First-principles data

Crystal & Symmetry & measured & Method & Remark & Result \\
\hline
SnHfO$_4$ & Cmmm & - & hybrid DFT (HSE06) & - & theoretical smallest direct gap 4.12 eV; theoretical band gap with SOC 4.12 eV; theoretical direct gap E$_g$,dir with spin-orbit coupling included 4.12 eV \\
C$_{14}$H$_{12}$BBrN$_2$O$_2$ & C2/m & - & hybrid DFT (HSE06) & - & theoretical smallest direct gap 3.65 eV; theoretical band gap with SOC 3.64 eV \\
MnSc2SnO6 & R3 & - & hybrid DFT (HSE06) & - & theoretical smallest direct gap 3.62 eV; theoretical band gap with SOC 3.62 eV \\
V$_2$TiAg$_2$Se$_6$ & C2/m & - & hybrid DFT (HSE06) & - & theoretical smallest direct gap 0.16 eV \\
Ni3(PO4)2 & Cmce & Ni3(PO4)2 (P21/c): band gap 4.74 eV (powder, diffuse reflectance) & hybrid DFT (HSE06) & - & theoretical smallest direct gap 5.08 eV \\
C$_{28}$H$_{28}$Br$_2$N$_2$O$_{12}$ & P-1 & - & hybrid DFT (HSE06) & - & theoretical smallest direct gap 3.16 eV; theoretical band gap with SOC 3.07 eV \\
AmLiS$_2$ & R-3m & - & hybrid DFT (HSE06) & - & theoretical smallest direct gap 1.96 eV \\
C2H6MnO6S & Fddd & - & hybrid DFT (HSE06) & - & theoretical smallest direct gap 6.48 eV \\
Ra4SrBr10 & I4/m & - & r²SCAN+rVV10 & - & theoretical smallest direct gap 4.92 eV; theoretical band gap with SOC 4.75 eV \\
TbPrH$_2$Cl$_4$ & P-6m2 & - & hybrid DFT (HSE06) & 4f levels left out & theoretical smallest direct gap 5.09 eV \\
Bi$_2$LaK$_3$O$_6$ & P-3m1 & - & hybrid DFT (HSE06) & - & theoretical smallest direct gap 4.39 eV; theoretical band gap with SOC 4.14 eV; theoretical direct gap E$_g$,dir with spin-orbit coupling included 4.23 eV \\
ZnSnS$_2$O$_8$ & R-3 & - & hybrid DFT (HSE06) & - & theoretical smallest direct gap 6.07 eV; theoretical band gap with SOC 5.51 eV; theoretical direct gap E$_g$,dir with spin-orbit coupling included 5.98 eV \\
ILuO4Sb2 & P4/mmm, no. 123 & - & DFT (r2SCAN) & - & theoretical smallest direct gap 1.65 eV; theoretical band gap with SOC 0.91 eV \\
SrIn2P2 & R-3m & - & hybrid DFT (HSE06) & - & theoretical smallest direct gap 0.93 eV; theoretical band gap with SOC 0.93 eV \\
Fe$_2$Mn$_3$O$_8$ & Pmn2$_1$ & - & hybrid DFT (HSE06) & - & theoretical smallest direct gap 0.57 eV \\
CrCuCaTe$_3$ & P2$_1$/m & - & hybrid DFT (HSE06) & - & theoretical smallest direct gap 0.73 eV \\
Ba$_3$Tl$_2$I$_8$ & C2/m & - & r²SCAN+rVV10 & - & theoretical smallest direct gap 3.49 eV; theoretical band gap with SOC 3.01 eV \\
K$_3$O$_3$N & I4cm & - & hybrid DFT (HSE06) & - & theoretical smallest direct gap 1.39 eV; theoretical band gap with SOC 1.31 eV \\
CuFeBr4 & C2221 & - & hybrid DFT (HSE06) & - & theoretical smallest direct gap 2.02 eV \\
AmCs$_4$O$_4$ & C2/m & - & hybrid DFT (HSE06) & - & theoretical smallest direct gap 1.85 eV \\
AlSc$_3$O$_6$ & Cmc2$_1$ & - & hybrid DFT (HSE06) & - & theoretical smallest direct gap 5.99 eV; theoretical band gap with SOC 5.99 eV \\
PuPtSrO$_6$ & P-31c & - & hybrid DFT (HSE06) & - & theoretical smallest direct gap 2.15 eV \\
PbNa$_2$F$_4$ & Fd-3m & - & hybrid DFT (HSE06) & - & theoretical smallest direct gap 5.48 eV; theoretical band gap with SOC 5.06 eV; theoretical direct gap E$_g$,dir with spin-orbit coupling included 5.10 eV \\
CuYBaSe$_3$ & Cmcm & - & hybrid DFT (HSE06) & - & theoretical smallest direct gap 2.09 eV; theoretical band gap with SOC 1.72 eV \\
C$_6$H$_{13}$O$_3$P & P2$_1$/m & - & hybrid DFT (HSE06) & - & theoretical smallest direct gap 7.59 eV; theoretical band gap with SOC 7.40 eV \\
In$_2$MgBiO$_6$ & R3 & - & hybrid DFT (HSE06) & - & theoretical smallest direct gap 1.17 eV; theoretical band gap with SOC 0.77 eV \\
57R-silicon carbide & - & SiC (3C, F-43m): smallest direct gap 6.0 eV (298 K) & DFT (r2SCAN) & - & theoretical smallest direct gap 3.37 eV \\
MgNaP & P4/nmm & - & hybrid DFT (HSE06) & - & theoretical smallest direct gap 2.42 eV; theoretical band gap with SOC 2.41 eV \\
PuBrCl3 & Cmcm & - & hybrid DFT (HSE06) & - & theoretical smallest direct gap 2.12 eV \\
K3Al2P3 & P21/m & - & r²SCAN+rVV10 & - & theoretical smallest direct gap 2.16 eV \\
TlAl$_3$B$_4$O$_{12}$ & R32 & - & hybrid DFT (HSE06) & - & theoretical smallest direct gap 3.40 eV; theoretical band gap with SOC 3.25 eV; theoretical direct gap E$_g$,dir with spin-orbit coupling included 3.42 eV \\
NiAgF$_3$ & R-3 & - & hybrid DFT (HSE06) & - & theoretical smallest direct gap 3.50 eV \\